Computed values

Task: estimate the rVV10 result for CoMnSe<sub>2</sub> [P-4m2] (remark: doubtful).
Answer: lattice constant a 3.767 Å, lattice constant c 5.568 Å, density 5.712 g/cm³ and mean distance to the nearest neighbour 2.391 Å

Q: What does PET-OMat-S (machine-learned potential) give for TiIr [Pm-3m]?
A: The volume is 15.1 Å³ per atom.
In the lab, TiIr (P4/mmm) shows a volume of 15.21 Å³/atom (diffraction).